| Crystal | Space group | System | Functional | Result | experimental value |
|---|---|---|---|---|---|
| SrBiNO₂ | #140 | at 2.5 GPa | PBE | average volume per atom 16 A^3/atom | - |
| Ruddlesden-Popper Sr₂ZrO₄ | - | +2.4% biaxial strain in the (001) plane | rigid-ion Morse (force field) | strain-induced change in total energy 16.06 meV per atom; direction-averaged in-plane stress σip (positive for tension) 6.361 GPa | - |
| 8H-ZnS | P63mc | -1% uniaxial strain along [0001] | r2SCAN | average volume per atom 19 A^3/atom | unstrained ZnS (8-layer polytype, P63mc): volume 19.71 Å³/atom (diffraction) |
| lithium manganese arsenate | #82 | +1.6% uniaxial strain along [001] | mBJ | electron effective mass m* 0.65 m₀ | - |
| TaMoS₄ | #187 | -1% biaxial strain in the (0001) plane | PBE+D3(BJ) | lattice parameter a 3.196 Å; lattice parameter c 12.04 Å; density 6.318 g cm⁻³; mean nearest-neighbour distance 2.426 Å; shortest Mo–neighbor distance in the first coordination shell 2.408 Å; longest Mo–X distance (X = first-shell neighbor) 2.408 Å | - |
| ordered Ta₀.₅Nb₀.₅N | #44 | - | LDA | electron effective mass m* 0.46 m₀ | - |
| PbHf₂SiO₈ | #3 | - | CHGNet 0.3.0 (machine-learned potential) | average volume per atom 12 A^3/atom | - |
| IrPd₃Si₄ | #6 | -1.5% uniaxial strain along [001] | MACE-MPA-0 (machine-learned potential) | strain-induced change in total energy 1.373 meV per atom; uniaxial stress (tension positive) -1.976 GPa | - |